| Formula | Space group | Method | V/N [Å3/atom] | experiment |
|---|---|---|---|---|
| TiO2 (titanium dioxide) | No. 194 | PBEsol | 24 | TiO2 (P42/mnm): volume 10.38 Å³/atom (diffraction) |
| Ag2In2GeO6 | No. 12 | r2SCAN | 15 | - |
| CaPbS2 | P4/mmm | r2SCAN | 25 | - |
| Pd3B2 | No. 167 | HSE06 | 12 | - |